Relaxed structures from a DFT study of Re on Sb's site in Sb2Te3 (R-3m)

They can include metastable forms and reference structures, such as a clean host or a free molecule. Learned potentials proposed many of the starting structures, and made any amorphous part.

A periodic cell (ReSb19Te30, charge -2), relaxed in HSE06 with forces of up to 0.11 eV/Å left:
50
Lattice="10.7161 -3.7122 0 -4.2864 2.4748 -10.3073 0 14.8487 0" pbc="T T T"
Te -2.148 6.234 -10.305
Te 0.195 2.365 -10.133
Te 4.08 2.369 -10.128
Te 2.182 13.846 -10.132
Re 2.111 1.234 -8.559
Sb 2.168 8.661 -8.364
Sb 6.473 8.734 -8.351
Sb 0.017 12.385 -8.358
Sb 4.296 12.405 -8.362
Sb 6.39 1.221 -8.319
Sb 0.003 4.932 -8.307
Sb 4.272 4.949 -8.305
Sb -2.119 8.663 -8.328
Sb -2.108 16.096 -8.337
Te 3.967 0.192 -7.001
Te 2.118 3.375 -7.001
Te 0.256 14.992 -7.002
Te 6.411 3.723 -6.672
Te 4.254 7.444 -6.674
Te 2.157 11.183 -6.703
Te -2.172 3.702 -6.624
Te 0.013 7.436 -6.644
Te -2.115 11.228 -6.642
Te 6.455 11.186 -6.636
Te 6.473 -1.229 -3.679
Te 8.595 9.902 -3.676
Te 4.322 2.48 -3.63
Te 8.579 2.47 -3.601
Te 2.07 6.144 -3.581
Te 6.431 6.241 -3.597
Te 0.01 9.876 -3.65
Te 4.296 9.906 -3.642
Te 2.207 13.657 -3.635
Te 0.067 2.488 -3.549
Sb 6.44 1.235 -1.961
Sb 2.166 1.265 -1.968
Sb 6.38 8.698 -2.041
Sb -0.029 12.393 -2.007
Sb 4.311 12.433 -1.982
Sb 8.6 -2.483 -1.902
Sb -0.025 4.998 -1.909
Sb 4.217 4.956 -1.854
Sb 8.526 4.999 -1.9
Sb 2.072 8.671 -1.918
Te 0.009 0.019 -0.057
Te 6.42 3.709 -0.006
Te 4.292 7.404 -0.032
Te 8.6 7.434 -0.02
Te 0.005 7.46 -0.007
Te 2.153 11.158 -0.022

A periodic cell (ReSb19Te30, charge +4), relaxed in HSE06:
50
Lattice="10.7161 -3.7122 0 -4.2864 2.4748 -10.3073 0 14.8487 0" pbc="T T T"
Te -2.184 6.203 -10.292
Te 2.13 6.175 -10.254
Te 6.415 6.181 -10.274
Te -0.004 9.921 -10.257
Te 0.219 2.304 -10.146
Te 2.183 13.867 -10.12
Te 4.052 2.41 -10.001
Re 2.1 1.166 -8.638
Sb 2.171 8.584 -8.354
Sb 6.445 8.655 -8.362
Sb -2.167 16.148 -8.376
Sb 6.368 1.249 -8.296
Sb -0.07 4.937 -8.304
Sb -2.136 8.632 -8.319
Sb 0.074 12.266 -8.312
Sb 4.272 12.326 -8.302
Sb 4.239 4.965 -8.208
Te 3.995 0.112 -6.951
Te 0.258 15.012 -6.995
Te 2.058 3.388 -6.944
Te -2.098 11.164 -6.674
Te 6.436 11.199 -6.665
Te -2.176 3.689 -6.635
Te 6.41 3.713 -6.627
Te 0.014 7.35 -6.647
Te 4.308 7.506 -6.596
Te 2.138 11.137 -6.639
Te 6.431 -1.199 -3.737
Te 6.471 6.227 -3.652
Te 4.279 9.885 -3.713
Te 8.61 10.031 -3.656
Te 2.189 13.579 -3.663
Te 0.054 2.495 -3.611
Te 4.312 2.488 -3.632
Te 8.571 2.492 -3.643
Te 2.154 6.161 -3.597
Te -0.006 9.874 -3.614
Sb 8.581 -2.422 -2.05
Sb 6.45 1.238 -2.077
Sb 6.421 8.635 -2.1
Sb 4.298 12.356 -2.057
Sb 2.11 1.213 -1.993
Sb 4.275 4.915 -1.883
Sb 8.583 4.996 -1.893
Sb 0.036 5.055 -1.945
Sb 2.116 8.694 -1.924
Sb 0.056 12.345 -1.899
Te 10.705 -3.695 -0.001
Te 8.568 7.418 0
Te 2.154 11.172 -0.035

A periodic cell (ReSb19Te30, charge +4), relaxed in HSE06:
50
Lattice="10.7161 -3.7122 0 -4.2864 2.4748 -10.3073 0 14.8487 0" pbc="T T T"
Te -2.169 6.205 -10.298
Te 2.121 6.178 -10.257
Te 6.433 6.193 -10.274
Te 0.006 9.899 -10.291
Te 4.299 9.897 -10.296
Te 0.196 2.338 -10.155
Te 4.08 2.386 -10.08
Te 2.162 13.843 -10.145
Re 2.127 1.215 -8.588
Sb -2.154 16.127 -8.368
Sb 6.378 1.249 -8.316
Sb -0.056 4.924 -8.318
Sb 4.273 4.932 -8.256
Sb 2.154 8.6 -8.341
Sb -2.115 8.658 -8.332
Sb 6.437 8.669 -8.333
Sb 0.029 12.316 -8.302
Sb 4.274 12.335 -8.35
Te 4.005 0.12 -6.954
Te 0.235 14.982 -6.958
Te 2.081 3.396 -6.926
Te 2.136 11.153 -6.659
Te 6.419 11.193 -6.663
Te -2.187 3.695 -6.642
Te 6.414 3.707 -6.644
Te 0.009 7.361 -6.649
Te 4.295 7.453 -6.628
Te -2.125 11.152 -6.642
Te 6.462 -1.195 -3.716
Te 4.291 9.888 -3.697
Te 8.617 9.985 -3.687
Te 2.18 13.597 -3.673
Te 0.062 2.497 -3.608
Te 4.317 2.487 -3.617
Te 8.571 2.496 -3.631
Te 2.124 6.163 -3.568
Te 6.462 6.222 -3.63
Te -0.014 9.886 -3.601
Sb 6.441 8.663 -2.121
Sb 8.568 -2.464 -2.011
Sb 2.11 1.205 -2.003
Sb 6.433 1.236 -2.042
Sb 4.301 12.365 -2.039
Sb 0.023 5.025 -1.948
Sb 8.573 4.989 -1.908
Sb 2.116 8.684 -1.905
Sb 0.038 12.355 -1.921
Sb 4.28 4.947 -1.83
Te 10.709 -3.694 -0.011
Te 2.16 11.173 -0.039

A periodic cell (ReSb19Te30, charge +1, net moment 1 μB), relaxed in HSE06:
50
Lattice="10.7161 -3.7122 0 -4.2864 2.4748 -10.3073 0 14.8487 0" pbc="T T T"
Te -2.169 6.217 -10.28
Te 2.137 6.182 -10.3
Te 6.428 6.209 -10.293
Te 2.144 13.846 -10.158
Te 0.172 2.362 -10.135
Te 4.079 2.379 -10.138
Re 2.112 1.235 -8.565
Sb 0.034 12.369 -8.367
Sb 4.27 12.352 -8.385
Sb -2.133 16.118 -8.394
Sb 6.359 1.245 -8.348
Sb -0.071 4.94 -8.296
Sb 4.279 4.943 -8.267
Sb 2.151 8.642 -8.323
Sb -2.137 8.68 -8.292
Sb 6.45 8.699 -8.314
Te 4.001 0.124 -6.962
Te 2.098 3.407 -6.977
Te 0.218 14.965 -6.963
Te 2.131 11.166 -6.679
Te 6.401 11.202 -6.666
Te -2.191 3.709 -6.642
Te 6.397 3.72 -6.637
Te -0.009 7.415 -6.622
Te 4.265 7.453 -6.622
Te -2.131 11.225 -6.62
Te 6.449 -1.209 -3.704
Te 4.299 2.483 -3.65
Te 0.003 9.865 -3.653
Te 4.286 9.9 -3.673
Te 8.601 9.884 -3.705
Te 2.179 13.609 -3.676
Te 0.042 2.499 -3.593
Te 8.574 2.465 -3.628
Te 2.112 6.17 -3.581
Te 6.431 6.194 -3.634
Sb 6.437 8.644 -2.085
Sb 8.59 -2.469 -1.982
Sb 2.137 1.246 -2.028
Sb 6.426 1.264 -2.018
Sb 0.006 12.361 -2.001
Sb 4.315 12.384 -2.022
Sb 0.024 5.033 -1.92
Sb 8.562 4.974 -1.911
Sb 2.115 8.682 -1.928
Sb 4.278 4.974 -1.846
Te 10.7 -3.697 -0.031
Te 4.272 7.393 -0.009
Te 8.567 7.421 -0.011
Te 2.127 11.152 -0.009

A periodic cell (ReSb19Te30, charge +3, net moment 1 μB), relaxed in DD-RSH-CAM:
50
Lattice="10.7161 -3.7122 0 -4.2864 2.4748 -10.3073 0 14.8487 0" pbc="T T T"
Te -2.178 6.209 -10.267
Te 2.129 6.161 -10.265
Te 6.431 6.188 -10.253
Te -0.018 9.875 -10.291
Te 4.28 9.895 -10.299
Te 2.161 13.818 -10.153
Te 0.186 2.364 -10.138
Te 4.095 2.384 -10.108
Re 2.132 1.229 -8.57
Sb 4.28 12.347 -8.359
Sb -2.155 16.113 -8.381
Sb 6.386 1.256 -8.308
Sb 4.277 4.946 -8.27
Sb -0.059 4.954 -8.301
Sb 2.159 8.628 -8.317
Sb -2.136 8.682 -8.256
Sb 6.455 8.674 -8.302
Sb 0.04 12.345 -8.347
Te 4.002 0.12 -6.911
Te 2.071 3.398 -6.911
Te 0.214 14.976 -6.944
Te -2.186 3.692 -6.612
Te 6.395 3.712 -6.601
Te 0.014 7.401 -6.593
Te 4.297 7.466 -6.597
Te 2.148 11.15 -6.649
Te -2.132 11.212 -6.583
Te 6.436 11.193 -6.631
Te 6.432 -1.21 -3.753
Te 8.577 2.472 -3.659
Te 6.452 6.176 -3.67
Te -0.001 9.864 -3.65
Te 4.312 9.885 -3.713
Te 8.624 9.896 -3.737
Te 2.171 13.599 -3.685
Te 0.048 2.506 -3.635
Te 4.29 2.5 -3.645
Te 2.159 6.172 -3.602
Sb 8.577 -2.485 -2.055
Sb 6.448 8.621 -2.085
Sb 2.113 1.238 -2
Sb 6.425 1.242 -2.04
Sb 0.028 12.359 -1.966
Sb 4.311 12.363 -2.037
Sb 0.03 5.027 -1.943
Sb 4.292 4.961 -1.873
Sb 8.576 4.96 -1.927
Sb 2.145 8.68 -1.935
Te 10.694 -3.693 -0.031
Te 2.154 11.16 -0.011

A periodic cell (ReSb19Te30, charge +2), relaxed in DD-RSH-CAM:
50
Lattice="10.7161 -3.7122 0 -4.2864 2.4748 -10.3073 0 14.8487 0" pbc="T T T"
Te -2.18 6.212 -10.27
Te 2.127 6.179 -10.272
Te 6.432 6.192 -10.279
Te 0.191 2.356 -10.118
Te 4.052 2.388 -10.104
Te 2.133 13.864 -10.138
Re 2.115 1.241 -8.549
Sb 4.262 12.344 -8.402
Sb 0.017 12.359 -8.36
Sb -2.177 16.115 -8.423
Sb 6.388 1.259 -8.347
Sb -0.056 4.958 -8.28
Sb 2.158 8.649 -8.299
Sb -2.134 8.699 -8.263
Sb 6.445 8.671 -8.322
Sb 4.273 4.945 -8.245
Te 3.973 0.131 -6.985
Te 0.224 14.995 -6.995
Te 2.084 3.391 -6.937
Te 2.137 11.181 -6.659
Te 6.416 11.211 -6.671
Te -2.221 3.698 -6.643
Te 6.392 3.705 -6.616
Te 0.005 7.416 -6.579
Te 4.287 7.486 -6.575
Te -2.147 11.234 -6.578
Te 8.619 9.887 -3.767
Te 6.426 -1.179 -3.733
Te 6.437 6.179 -3.662
Te -0.007 9.856 -3.685
Te 4.309 9.885 -3.725
Te 2.17 13.617 -3.72
Te 0.052 2.516 -3.635
Te 4.267 2.498 -3.64
Te 8.559 2.458 -3.637
Te 2.134 6.141 -3.605
Sb 8.562 -2.467 -2.05
Sb 6.447 8.644 -2.098
Sb 2.121 1.237 -2.026
Sb 6.415 1.259 -2.006
Sb 2.124 8.65 -1.956
Sb 0.014 12.352 -2.022
Sb 4.306 12.359 -2.049
Sb 0.025 5.009 -1.921
Sb 8.57 4.966 -1.934
Sb 4.297 4.987 -1.843
Te 4.272 7.405 -0.007
Te 8.562 7.419 -0.009
Te 2.134 11.15 -0.025
Te 10.672 11.15 -0.03

A periodic cell (ReSb19Te30, charge +2, net moment 2 μB), relaxed in DD-RSH-CAM:
50
Lattice="10.7161 -3.7122 0 -4.2864 2.4748 -10.3073 0 14.8487 0" pbc="T T T"
Te -2.177 6.205 -10.269
Te 2.128 6.176 -10.29
Te 6.416 6.198 -10.269
Te -0.019 9.881 -10.294
Te 0.153 2.377 -10.156
Te 2.147 13.827 -10.161
Te 4.084 2.396 -10.145
Re 2.114 1.236 -8.574
Sb 4.277 12.346 -8.375
Sb -2.162 16.121 -8.388
Sb 6.366 1.237 -8.321
Sb -0.067 4.947 -8.299
Sb 4.277 4.936 -8.27
Sb 2.149 8.643 -8.299
Sb -2.133 8.676 -8.269
Sb 6.444 8.7 -8.307
Sb 0.027 12.355 -8.347
Te 4.006 0.111 -6.924
Te 2.078 3.416 -6.911
Te 0.205 14.961 -6.94
Te -2.201 3.71 -6.615
Te 6.399 3.72 -6.608
Te -0.011 7.412 -6.591
Te 4.279 7.461 -6.604
Te -2.139 11.218 -6.592
Te 2.123 11.167 -6.642
Te 6.403 11.201 -6.639
Te 6.426 -1.21 -3.766
Te 8.604 9.9 -3.755
Te 4.293 2.516 -3.663
Te 8.58 2.467 -3.659
Te 6.438 6.168 -3.682
Te 0.001 9.858 -3.673
Te 4.277 9.896 -3.721
Te 2.179 13.595 -3.719
Te 0.029 2.515 -3.642
Te 2.133 6.185 -3.605
Sb 8.573 -2.47 -2.051
Sb 6.435 8.623 -2.114
Sb 4.301 12.38 -2.05
Sb 2.131 1.247 -2.041
Sb 6.418 1.263 -2.03
Sb 0.013 12.362 -2.008
Sb 0.025 5.038 -1.931
Sb 4.285 4.965 -1.862
Sb 8.573 4.964 -1.933
Sb 2.13 8.684 -1.937
Te 10.698 -3.69 -0.033
Te 8.558 7.423 -0.01
Te 2.128 11.167 -0.017

A periodic cell (ReSb19Te30, charge +1, net moment 3 μB), relaxed in DD-RSH-CAM with forces of up to 0.11 eV/Å left:
50
Lattice="10.7161 -3.7122 0 -4.2864 2.4748 -10.3073 0 14.8487 0" pbc="T T T"
Te -2.17 6.207 -10.275
Te 2.13 6.175 -10.297
Te 6.417 6.193 -10.28
Te -0.013 9.889 -10.3
Te 0.147 2.379 -10.175
Te 4.093 2.387 -10.151
Te 2.151 13.81 -10.184
Re 2.114 1.232 -8.604
Sb 0.033 12.356 -8.362
Sb 4.275 12.359 -8.371
Sb -2.144 16.114 -8.379
Sb 6.375 1.246 -8.323
Sb -0.043 4.944 -8.318
Sb 4.278 4.94 -8.308
Sb 2.152 8.645 -8.331
Sb -2.128 8.667 -8.286
Sb 6.447 8.691 -8.319
Te 3.989 0.14 -6.909
Te 2.091 3.394 -6.908
Te 0.219 14.977 -6.932
Te -2.195 3.715 -6.613
Te 6.401 3.723 -6.617
Te 0.001 7.414 -6.603
Te 4.273 7.443 -6.626
Te -2.133 11.214 -6.606
Te 2.128 11.159 -6.65
Te 6.408 11.192 -6.64
Te 6.424 -1.215 -3.756
Te 8.578 2.474 -3.655
Te 6.444 6.185 -3.668
Te 0.001 9.869 -3.66
Te 4.279 9.892 -3.705
Te 8.595 9.911 -3.724
Te 2.165 13.611 -3.697
Te 0.033 2.502 -3.628
Te 4.297 2.509 -3.65
Te 2.127 6.172 -3.613
Sb 6.42 8.632 -2.07
Sb 8.569 -2.477 -2.032
Sb 2.108 1.246 -2
Sb 6.417 1.256 -2.013
Sb 0.001 12.371 -1.98
Sb 4.283 12.383 -2.04
Sb 0.011 5.032 -1.939
Sb 4.267 4.956 -1.884
Sb 8.565 4.97 -1.919
Sb 2.124 8.698 -1.935
Te 10.697 -3.692 -0.034
Te 8.56 7.431 -0.009
Te 2.13 11.162 -0.022

A periodic cell (ReSb19Te30, net moment 2 μB), relaxed in DD-RSH-CAM with forces of up to 0.11 eV/Å left:
50
Lattice="10.7161 -3.7122 0 -4.2864 2.4748 -10.3073 0 14.8487 0" pbc="T T T"
Te -2.16 6.208 -10.269
Te 2.143 6.176 -10.291
Te -4.279 9.907 -10.293
Te 0.159 2.372 -10.151
Te 2.147 13.812 -10.178
Te 4.096 2.382 -10.132
Re 2.119 1.225 -8.57
Sb 0.026 12.365 -8.352
Sb 4.275 12.368 -8.369
Sb -2.122 16.095 -8.377
Sb 6.377 1.245 -8.333
Sb -0.027 4.931 -8.295
Sb 4.288 4.945 -8.278
Sb 2.157 8.646 -8.32
Sb -2.123 8.667 -8.288
Sb 6.453 8.69 -8.317
Te 4.006 0.143 -6.909
Te 2.12 3.377 -6.946
Te 0.234 14.966 -6.94
Te -2.18 3.699 -6.612
Te 6.41 3.721 -6.61
Te 0.004 7.421 -6.59
Te 4.266 7.444 -6.601
Te -2.13 11.222 -6.59
Te 2.137 11.165 -6.644
Te 6.417 11.183 -6.64
Te 6.452 -1.213 -3.726
Te 6.443 6.187 -3.65
Te 0.013 9.861 -3.669
Te 4.295 9.884 -3.691
Te 8.61 9.889 -3.711
Te 2.173 13.617 -3.69
Te 0.048 2.497 -3.609
Te 4.309 2.482 -3.642
Te 8.584 2.464 -3.642
Te 2.122 6.14 -3.613
Sb 6.432 8.654 -2.051
Sb 8.584 -2.475 -1.97
Sb 2.134 1.238 -1.999
Sb 6.431 1.249 -1.994
Sb 0.002 12.364 -1.991
Sb 4.305 12.37 -2.025
Sb 0.016 5.005 -1.924
Sb 4.277 4.968 -1.862
Sb 8.565 4.967 -1.917
Sb 2.116 8.661 -1.93
Te -0.004 0.009 -0.028
Te 4.287 7.399 -0.007
Te 8.572 7.425 -0.004
Te 2.143 11.139 -0.017

A periodic cell (ReSb19Te30, charge -1, net moment 1 μB), relaxed in DD-RSH-CAM:
50
Lattice="10.7161 -3.7122 0 -4.2864 2.4748 -10.3073 0 14.8487 0" pbc="T T T"
Te -2.151 6.224 -10.277
Te 2.144 6.183 -10.295
Te 6.43 6.212 -10.295
Te 0.169 2.365 -10.139
Te 4.09 2.37 -10.125
Te 2.143 13.826 -10.149
Re 2.118 1.234 -8.539
Sb 4.284 12.384 -8.366
Sb 6.379 1.239 -8.313
Sb -0.039 4.927 -8.3
Sb 4.281 4.943 -8.276
Sb -2.126 8.677 -8.292
Sb 2.155 8.659 -8.334
Sb 6.454 8.711 -8.327
Sb 0.012 12.364 -8.346
Sb -2.128 16.095 -8.336
Te 3.996 0.158 -6.952
Te 2.113 3.389 -6.958
Te 0.234 14.982 -6.989
Te 2.139 11.178 -6.655
Te -2.177 3.703 -6.584
Te 6.407 3.724 -6.61
Te -0.001 7.425 -6.605
Te 4.253 7.445 -6.619
Te -2.137 11.225 -6.59
Te 6.414 11.187 -6.618
Te 6.469 -1.207 -3.712
Te 0.013 9.878 -3.67
Te 4.287 9.902 -3.687
Te 8.602 9.893 -3.708
Te 2.19 13.65 -3.681
Te 0.047 2.505 -3.583
Te 4.317 2.49 -3.642
Te 8.587 2.471 -3.634
Te 2.1 6.144 -3.6
Te 6.437 6.205 -3.647
Sb 6.415 8.677 -2.064
Sb 6.437 1.244 -1.958
Sb 2.158 1.256 -1.982
Sb -0.005 12.384 -2.008
Sb 4.317 12.408 -2.024
Sb 8.612 -2.47 -1.922
Sb -0.022 5.01 -1.914
Sb 4.249 4.965 -1.858
Sb 8.544 4.98 -1.918
Sb 2.102 8.676 -1.927
Te 0.001 0.022 -0.043
Te 4.284 7.406 -0.01
Te 8.577 7.436 -0.011
Te 2.139 11.156 -0.011

A periodic cell (ReSb19Te30, charge -2), relaxed in DD-RSH-CAM with forces of up to 0.11 eV/Å left:
50
Lattice="10.7161 -3.7122 0 -4.2864 2.4748 -10.3073 0 14.8487 0" pbc="T T T"
Te -2.151 6.229 -10.293
Te -4.285 9.93 -10.304
Te 0.192 2.366 -10.13
Te 4.08 2.372 -10.124
Te 2.179 13.845 -10.132
Re 2.109 1.234 -8.546
Sb 2.169 8.662 -8.355
Sb 0.015 12.378 -8.353
Sb 4.297 12.398 -8.356
Sb 6.395 1.224 -8.31
Sb -0.003 4.939 -8.3
Sb 4.276 4.957 -8.299
Sb -2.121 8.668 -8.31
Sb 6.472 8.73 -8.342
Sb -2.115 16.096 -8.329
Te 3.967 0.193 -6.98
Te 2.117 3.371 -6.984
Te 0.256 14.99 -6.984
Te 2.155 11.183 -6.67
Te -2.174 3.708 -6.587
Te 6.41 3.725 -6.637
Te 0.015 7.433 -6.613
Te 4.257 7.449 -6.644
Te -2.12 11.234 -6.606
Te 6.446 11.192 -6.605
Te 6.477 -1.23 -3.72
Te 4.323 2.486 -3.656
Te 0.011 9.869 -3.68
Te 4.292 9.905 -3.673
Te 8.598 9.903 -3.714
Te 2.209 13.661 -3.668
Te 0.067 2.496 -3.577
Te 8.583 2.473 -3.627
Te 2.079 6.14 -3.613
Te 6.43 6.229 -3.631
Sb 6.437 1.235 -1.967
Sb 2.168 1.262 -1.966
Sb 6.388 8.7 -2.045
Sb -0.025 12.39 -2.021
Sb 4.306 12.429 -1.994
Sb 8.599 -2.481 -1.925
Sb -0.029 4.994 -1.908
Sb 4.225 4.957 -1.874
Sb 8.529 4.992 -1.911
Sb 2.081 8.666 -1.933
Te 0.013 0.015 -0.056
Te 6.419 3.706 -0.002
Te 4.29 7.408 -0.026
Te 8.596 7.443 -0.018
Te 2.155 11.161 -0.023

A periodic cell (ReSb19Te30, charge +4), relaxed in DD-RSH-CAM:
50
Lattice="10.7161 -3.7122 0 -4.2864 2.4748 -10.3073 0 14.8487 0" pbc="T T T"
Te -2.185 6.201 -10.265
Te 2.135 6.162 -10.266
Te -0.015 9.874 -10.279
Te 4.279 9.903 -10.297
Te 6.417 6.191 -10.236
Te 0.207 2.353 -10.116
Te 2.191 13.859 -10.111
Te 4.069 2.385 -10.027
Re 2.107 1.237 -8.566
Sb 0.063 12.299 -8.383
Sb -2.163 16.131 -8.382
Sb 6.399 1.245 -8.294
Sb -0.065 4.971 -8.308
Sb 4.291 4.96 -8.282
Sb 2.17 8.613 -8.326
Sb -2.138 8.661 -8.253
Sb 6.46 8.676 -8.314
Sb 4.267 12.331 -8.314
Te 2.067 3.38 -6.953
Te 0.235 14.963 -6.998
Te 3.976 0.137 -6.944
Te -2.169 3.684 -6.602
Te 6.407 3.711 -6.599
Te 0.024 7.387 -6.594
Te 4.319 7.446 -6.613
Te 2.128 11.139 -6.64
Te -2.103 11.198 -6.616
Te 6.446 11.208 -6.619
Te 6.4 -1.222 -3.764
Te 4.298 2.476 -3.675
Te 8.568 2.477 -3.658
Te 6.47 6.204 -3.682
Te 0.006 9.854 -3.653
Te 4.314 9.909 -3.696
Te 8.611 9.934 -3.717
Te 2.185 13.591 -3.674
Te 0.063 2.515 -3.636
Te 2.155 6.206 -3.592
Sb 8.567 -2.474 -2.101
Sb 6.424 1.231 -2.059
Sb 6.425 8.617 -2.06
Sb 2.105 1.226 -1.985
Sb 0.033 12.354 -1.96
Sb 4.311 12.373 -2.003
Sb 4.28 4.927 -1.935
Sb 0.008 5.021 -1.939
Sb 8.569 4.977 -1.917
Sb 2.144 8.705 -1.936
Te 10.683 -3.689 -0.025
Te 2.143 11.165 -0.005

A periodic cell (ReSb19Te30, charge +4, net moment 2 μB), relaxed in DD-RSH-CAM with forces of up to 0.10 eV/Å left:
50
Lattice="10.7161 -3.7122 0 -4.2864 2.4748 -10.3073 0 14.8487 0" pbc="T T T"
Te -2.175 6.212 -10.27
Te 2.121 6.158 -10.272
Te 6.426 6.196 -10.263
Te -0.011 9.873 -10.288
Te 4.29 9.899 -10.288
Te 0.178 2.353 -10.143
Te 4.096 2.385 -10.097
Te 2.162 13.814 -10.147
Re 2.135 1.226 -8.571
Sb -2.164 16.109 -8.364
Sb 6.383 1.258 -8.29
Sb -0.062 4.936 -8.316
Sb 4.266 4.938 -8.274
Sb 2.147 8.619 -8.316
Sb -2.131 8.676 -8.255
Sb 6.444 8.673 -8.292
Sb 0.035 12.342 -8.34
Sb 4.275 12.362 -8.338
Te 0.228 14.968 -6.957
Te 4.003 0.128 -6.902
Te 2.071 3.396 -6.921
Te -2.181 3.683 -6.603
Te 6.396 3.733 -6.594
Te -0.001 7.399 -6.595
Te 4.29 7.46 -6.598
Te 2.145 11.148 -6.643
Te -2.121 11.195 -6.577
Te 6.429 11.178 -6.62
Te 6.418 -1.226 -3.763
Te 4.291 2.503 -3.662
Te 8.572 2.481 -3.669
Te 6.466 6.174 -3.688
Te 4.324 9.878 -3.719
Te 8.635 9.889 -3.719
Te 2.169 13.604 -3.684
Te 0.038 2.512 -3.642
Te 2.151 6.202 -3.606
Te 0.011 9.879 -3.637
Sb 8.571 -2.477 -2.067
Sb 6.414 1.24 -2.058
Sb 6.465 8.606 -2.087
Sb 2.116 1.248 -2.001
Sb 0.022 5.032 -1.969
Sb 4.308 12.365 -2.047
Sb 4.287 4.955 -1.896
Sb 8.587 4.961 -1.937
Sb 2.156 8.689 -1.92
Sb 0.043 12.367 -1.938
Te 10.705 -3.675 -0.021
Te 2.157 11.158 -0.003

A periodic cell (ReSb19Te30, charge +1, net moment 1 μB), relaxed in DD-RSH-CAM:
50
Lattice="10.7161 -3.7122 0 -4.2864 2.4748 -10.3073 0 14.8487 0" pbc="T T T"
Te -2.17 6.215 -10.272
Te 2.138 6.176 -10.296
Te 6.427 6.206 -10.287
Te 2.141 13.841 -10.153
Te 0.162 2.369 -10.137
Te 4.078 2.387 -10.137
Re 2.109 1.237 -8.549
Sb 0.024 12.36 -8.361
Sb 4.271 12.354 -8.376
Sb -2.136 16.11 -8.382
Sb 6.361 1.248 -8.337
Sb -0.066 4.943 -8.283
Sb 4.277 4.953 -8.255
Sb 2.147 8.645 -8.312
Sb -2.14 8.685 -8.278
Sb 6.446 8.696 -8.305
Te 2.103 3.397 -6.954
Te 0.227 14.958 -6.95
Te 4.003 0.129 -6.932
Te -2.193 3.705 -6.609
Te 6.396 3.725 -6.606
Te -0.011 7.422 -6.589
Te 4.263 7.462 -6.586
Te -2.137 11.231 -6.582
Te 2.127 11.167 -6.65
Te 6.405 11.199 -6.635
Te 6.446 -1.207 -3.74
Te 4.295 2.494 -3.672
Te 8.579 2.465 -3.654
Te 6.432 6.183 -3.668
Te 0.007 9.861 -3.682
Te 4.288 9.894 -3.71
Te 8.61 9.875 -3.747
Te 2.182 13.612 -3.708
Te 0.037 2.517 -3.623
Te 2.121 6.162 -3.612
Sb 6.441 8.649 -2.093
Sb 8.587 -2.467 -1.998
Sb 2.137 1.248 -2.033
Sb 6.426 1.263 -2.022
Sb 0.008 12.362 -2.016
Sb 4.315 12.378 -2.036
Sb 0.017 5.027 -1.92
Sb 4.28 4.977 -1.864
Sb 8.562 4.971 -1.927
Sb 2.121 8.67 -1.942
Te -0.013 0.018 -0.034
Te 4.276 7.394 -0.009
Te 8.565 7.424 -0.011
Te 2.131 11.151 -0.013
